formula  space group  system  method  remark  result  measured
Y3Pt  Pnma  -  DFT-PBEsol  -  density ρ 7.21 g/cm³; energy relative to competing phases -5 meV per atom; total DOS at the Fermi energy 1.09 per eV per atom  -
MgNiGa2Cr2O8  C2  -  r2SCAN+U  -  mean atomic volume 10.1 Å3/atom  -
CdGa4Sb4S  R3m  O at an interstitial site  r2SCAN+rVV10, against HSE06's band edges  -  acceptor transition level relative to the valence band maximum 0.46 eV; ionisation energy of the defect's deepest level with respect to the closer band edge 0.30 eV  -
cesium hexafluorohafnate (Cs2HfF6)  P-3m1  (0001) facet  the study of adsorption in HSE06+D4 (starting from r2SCAN+rVV10's structures)  -  E_ads(H) from HSE06+D4 2.23 eV  -
LaPd(021) surface  Cmcm  slab: large  RPBE  -  DFT-RPBE adsorption energy E_ads of H -0.691 eV  -
Ti5Ta(10-10) surface  P-62m  -  DFT (r2SCAN)  -  r2SCAN molecular adsorption energy of CH4 -0.20 eV  -
La3Cu4  Cmcm  -  DFT (r2SCAN)  -  E_form -0.14 eV per atom  -
Y2MgRh2  P4/mbm  -  DFT (r2SCAN)  -  net magnetic moment μ 0.00 μB per atom  -
orthorhombic iodine  -  -  hybrid DFT (HSE06)  -  computed band-gap energy 1.67 eV  band gap = 1.3 eV
SrPrCuSe3(001) surface  Pnma  -  r2SCAN+rVV10  -  specific surface energy 0.70 J/m²  -
Rh16Pt7Ge  Cm  (11-1) surface  DFT (r2SCAN)  -  specific surface energy 2.31 J/m²  -
ZnHfN2  P3m1  carriers: electrons  PBEsol, with the gap widened to HSE06's  -  high-frequency dielectric constant with the band gap corrected to the HSE06 value 7.1; static permittivity εs (HSE06-corrected band gap) 39.8  -
Sc2N(10-14) surface  R-3m  -  DFT-PBEsol  -  specific surface energy 1.34 J/m²  -
Mn3Pd7  C2/m  (510) surface  DFT (r2SCAN)  on (510), next to Pd  r2SCAN energy of CH4 fragments coadsorbed on neighboring sites 0.09 eV  -
half-Heusler LiGaSn(110) surface  -  -  DFT (r2SCAN)  -  work function φ 4.19 eV  -
BaYAgSe3  Cmcm  -  r2SCAN+rVV10  -  density ρ 5.91 g/cm³; energy relative to competing phases -21 meV per atom; cohesive energy 4.78 eV per atom  -